First-principles data

When the body-centered tetragonal In (001) surface (18.3 Å film) is calculated with optB88-vdW, the work function is 3.84 eV. Measurements on In (I4/mmm) find a work function of 4.09 eV (polycrystal, photoelectric effect). When RbCsS₃ (space group Cmc2₁) is calculated with SevenNet-l3i5 (machine-learned potential), the Voigt–Reuss–Hill shear modulus is 4.92 GPa, the VRH Young's modulus is 12.81 GPa, the Voigt-Reuss-Hill Poisson ratio ν_VRH is 0.301, the isotropic aggregate V_P is 2.389 km s⁻¹, the shear sound speed (polycrystalline) is 1.275 km s⁻¹ and the Debye temperature from elastic constants is 130.3 K. We ran PBEsol on the In₄CuAg (100) surface (space group I422) (10.2 Å film) (remark: doubtful) and found that its average DOS within approximately ±0.2 eV of the Fermi level is 0.453 states/eV per atom. When the rhombohedral Ni₃C (101̄0) surface (6.5 Å film) is calculated with PBEsol, the computed VBM–CBM gap is 0.00 eV. We ran PBE on the WTaSi₄ (100) surface (space group C2/m) (4.0 Å film) and found that its work function is 4.52 eV. We ran PBE on a Ga-for-Li substitution (Ga_Li) (site 2 of 2) in NaBaLi₄Si₂ (space group Pmm2) (25% Ga) and found that its average DOS within approximately ±0.4 eV of the Fermi level is 0.285 states/eV per atom. When a neutral vacancy on the Li sublattice (V_Li) in LiB₂C₄ (space group Cmmm) (28-atom cell) is calculated with PBE, the average DOS within approximately ±0.4 eV of the Fermi level is 0.223 states/eV per atom. When a neutral vacancy on the Se sublattice (V_Se) (site 5 of 6) in Al₂GaInSe₆ (space group P1) (30-atom cell, from the pure elements) is calculated with PET-MAD-S 1.6 (machine-learned potential), the formation energy E_f is 4.03 eV. We ran PBE+D3(BJ) on WSTe (space group R3m) and found that its a-axis length is 3.326 angstrom, its c is 19.31 angstrom, its mass per unit volume is 9.246 g/cc, its mean nearest-neighbour distance is 2.523 angstrom and its average interlayer distance d is 6.438 angstrom. When Sn₂SiGeO₈ (space group Immm) is calculated with rigid-ion Morse (force field), the bulk modulus K is 253 GPa. When a (11-20) film of AlN (about 11 Å thick) is calculated with HSE06@PBE, the conduction band minimum below the vacuum level is 2.49 eV. We ran PBEsol on the SnC (001) surface (space group Pnnm) (3.5 Å film) and found that its mean nearest-neighbour distance is 1.754 angstrom, its film thickness measured between the outermost atomic centers is 2.749 angstrom and its shortest interatomic distance d_min is 1.309 angstrom. We ran r2SCAN on the TaVC₂ (112̄0) surface (space group R3̄m) (9.2 Å film) and found that its work function is 4.09 eV. When Co₂BaP₂O₈ (space group R3̄) is calculated with PBE, the mass per unit volume is 4.558 g/cc, the mean nearest-neighbour distance is 1.739 angstrom, the a-axis length is 4.820 angstrom, the c is 24.18 angstrom and the average distance d_avg from P to the 4 nearest atoms is 1.559 angstrom. Measurements on it find a = 4.855, c = 23.216 Å (298 K). We ran PBE on the Si₂CGe (112̄0) surface (space group R3m) (8.8 Å film) (remark: doubtful: it includes the strain energy of another functional's geometry) and found that its E_surf is 1.05 J/m^2. When RuCoSi2Sb2 (space group R3m) is calculated with SevenNet-l3i5 (machine-learned potential), the formation energy per atom is -0.29 eV/atom. We ran SevenNet-l3i5+D3(BJ) (machine-learned potential) on SnCs₂Cl₂I₄ (space group I4/mmm) and found that its highest phonon frequency at q = 0 for the cell used in the calculation is 240.5 cm⁻¹. When InAlGa2O6 (space group Cm) is calculated with PBEsol+D3(BJ) (remark: doubtful: it includes the strain energy of another functional's geometry), the mixing energy relative to InGa₃O₆ and InAl₃O₆ in the Cm structure is 15.18 meV/atom. When a 2D slab of GaS (space group R3̄m) (2 layers) is calculated with HSE06@PBE, the ionization potential is 6.41 eV. In experiments on GaS (P63/mmc), the ionisation energy is 6.5 eV (ultraviolet photoemission in ultrahigh vacuum). When the wurtzite CdO (112̄0) surface (space group P6₃mc) (5.5 Å film) is calculated with PBEsol, the ionization potential is 5.82 eV. We ran r2SCAN on the MnS₂ (001) surface (space group Pa3̄) (5.4 Å film) and found that its average DOS within approximately ±0.2 eV of the Fermi level is 0.193 states/eV per atom, its spin polarization near the Fermi level is -54.87 % and its maximum local spin moment is 3.129 μ_B. When the (10-10) surface of CoPd (space group R-3m) (3.8 Å film) is calculated with PBE, the magnetic moment is 1.19 μB/atom. When the (100) surface of Ni2B (space group I4/mcm) (9.8 Å film) is calculated with r2SCAN, the E_surf is 2.97 J/m^2. When CrB-type NiB is calculated with rev-vdW-DF2, the average DOS within approximately ±0.4 eV of the Fermi level is 0.307 states/eV per atom.